First-principles data

Ag3AuSe2 (space group R32) by PET-OMat-S (machine-learned potential) (remark: without LO-TO splitting) => highest Γ-point phonon frequency 228 cm-1
HfMoSe2Te2 (space group P-6m2) by LDA (remark: without LO-TO splitting) => highest Γ-point phonon frequency 319 cm-1
disodium peroxide (space group Cmce) by r²SCAN (remark: without LO-TO splitting) => highest Γ-point phonon frequency 862 cm-1; vs experiment: NaO (P-62m): highest zone-centre phonon = 793 cm⁻¹ (powder, Raman spectroscopy)
Al2PAsO8 (space group Cmmm) by PET-MAD-S 1.6 (machine-learned potential) (remark: without LO-TO splitting) => highest Γ-point phonon frequency 884 cm-1
HfPdCuIn (space group F-43m), biaxially strained by +1.5% in the (110) plane by SevenNet-l3i5 (machine-learned potential) (remark: without LO-TO splitting) => highest Γ-point phonon frequency 167 cm-1
HfSnS2Te2 (space group P3m1), uniaxial [11-20] strain of +3%, laterally clamped by r2SCAN+D3(BJ) (remark: without LO-TO splitting) => highest Γ-point phonon frequency 291 cm-1
MgCdHgS3 (space group Cm) by r²SCAN (remark: without LO-TO splitting) => highest Γ-point phonon frequency 344 cm-1
Co2PbGe2 (space group P-3m1) by SevenNet-l3i5 (machine-learned potential) (remark: without LO-TO splitting) => highest Γ-point phonon frequency 243 cm-1